We ran PBEsol on the hcp Ni(10-10) surface (P6_3/mmc, no. 194) (4.2 Å film) and found that its total magnetic moment per atom is 0.72 μB/atom.

We ran PBEsol on the (010) surface of orthorhombic CoTe2 (Pnnm) (15.7 Å film) (remark: doubtful) and found that its total magnetic moment per atom is 0.00 μB/atom.

We ran r2SCAN on the CuNiCo(010) surface (Imm2, no. 44) (3.6 Å film) and found that its total magnetic moment per atom is 0.91 μB/atom.

When CrSiTe3 (R-3, no. 148) is calculated with PBE, the total magnetic moment per atom is 0.60 μB/atom. Experimentally, it has a saturation moment per atom of 0.572 μB (single crystal, 2 K, SQUID magnetometry).

We ran LDA on Heusler Ni2MnSn (Fm-3m) and found that its total magnetic moment per atom is 0.94 μB/atom. Experiment gives it a saturation moment per atom of 1.05 μB (L21, spontaneous magnetisation at 4.2 or 5 K).

When NiPd (R-3m, no. 166) is calculated with PBEsol, the total magnetic moment per atom is 0.53 μB/atom.

When the Co(111) surface (Fm-3m, no. 225) (8.1 Å film) is calculated with LDA, the total magnetic moment per atom is 1.66 μB/atom.

We ran PBE on the CrCuS2(11-20) surface (R3m, no. 160) (3.5 Å film) and found that its total magnetic moment per atom is 0.75 μB/atom.

We ran revPBE on the CsCl-type MnNi(110) surface (8.1 Å film) and found that its total magnetic moment per atom is 2.17 μB/atom.

When a sheet of Ti2Cl3Br3 (R3, no. 146) (2 layers) is calculated with r2SCAN+D3(BJ)-ATM, the total magnetic moment per atom is 0.25 μB/atom.

When V3TiO8 (C2/m, no. 12) is calculated with PBEsol, the total magnetic moment per atom is 0.25 μB/atom.

We ran revPBE on the (100) surface of SrFe2O3 (Cmmm) (5.8 Å film) and found that its total magnetic moment per atom is 1.11 μB/atom.